r²SCAN+rVV10 predicts that BaSeF (C2/m) has a volume of 24.1 Å³/atom.

r²SCAN gives LiAl5S8 (P-42m) a shear modulus of 24 GPa and a Young's modulus of 60 GPa.

r²SCAN+rVV10 gives ordered Ba0.5Sr0.5O (R-3m) a density of 5.64 g/cm³, an energy above competing phases of 22 meV/atom and a cohesive energy of 5.38 eV/atom.

r²SCAN predicts that Sr3CoNbO7 (Aea2) has a largest atomic moment of 2.72 μB, a magnetisation of 0.00 T and a lead of parallel spins over the best other order of -112 meV per magnetic atom.

r²SCAN+rVV10 gives InSb3Se6 (P21/m) an energy of formation of -0.36 eV/atom.

r²SCAN+rVV10 predicts that K2TeCl6 (P21/c) has a density of 2.72 g/cm³, an energy above competing phases of -60 meV/atom and a cohesive energy of 2.88 eV/atom. Measurements on K2TeCl6 (phase not stated) find a density of 2.68 g/cm³.

r²SCAN predicts that Cu3Nb2O8 (P-1) has a volume of 11.5 Å³/atom.

r²SCAN predicts that Eu2MgH6 (P-3m1) has a bulk modulus of 52 GPa.

r²SCAN predicts that TlPt2S3(0001) surface (P-3m1) has a surface energy of 0.10 J/m2.

r²SCAN predicts that MgAl2S4 (I-4) has a calculated band gap of 3.84 eV. Experiment gives MgAl2S4 (Pnma) a band gap of 4.14 eV (single crystal, 300 K, optical energy gap).

r²SCAN+rVV10 predicts that LiRh2Bi (Fm-3m) has a net moment of 0.00 μB/atom.

r²SCAN gives MnCu3 (Pm-3m) a net moment of 0.00 μB/atom.